Computed values

| Formula | Space group | Case | Functional | Remark | Calculated electronic band gap [eV] | experimental value |
|---|---|---|---|---|---|---|
| ordered Mg0.5Zn0.5S0.5Se0.5 | R3m | - | PBEsol | - | 1.87 | - |
| SnSi2O6 | C222 | +3% biaxial strain in the (100) plane | HSE06@PBE | - | 4.67 | - |
| cubic SrTiO3 | Pm-3m | +1.6% biaxial strain in the (001) plane, other dimensions held | HSE06 | - | 3.14 | unstrained SrTiO3 (perovskite, Pm-3m): band gap 3.3 eV |
| TiHfCN | P4/mmm | +2% biaxial strain in the (001) plane, other dimensions held | r2SCAN | - | 0.00 | - |
| Co2ZrSi6 | P-3m1 | +2% biaxial strain in the (11-20) plane | PBE | - | 0.00 | - |
| Na3SbS4 | I-43m | -1% uniaxial strain along [111] | HSE06@PBE | - | 2.98 | - |
| ordered Cd0.8Hg0.2Se | I-4m2 | +2% biaxial strain in the (100) plane | LDA | doubtful: the gap is so narrow that the bands may be crossed or inverted | 0.04 | - |
| HfSn2SiO8 | P2/m | - | PBEsol | - | 2.05 | - |
| LiI | P63mc | - | GW (G₀W₀@PBE) | - | 6.39 | LiI (P63mc): optical gap 6.12 eV (film, exciton spectrum) |
| RbCo2As2 | I4/mmm | on the lattice of CsCo2As2 | AM05 | - | 0.00 | - |
| Y2AlBN4 | Cm | - | PBE0@PBE | - | 3.60 | - |
| W4BSe | I-4m2 | on the lattice of W4BS | r2SCAN+rVV10 | - | 0.00 | - |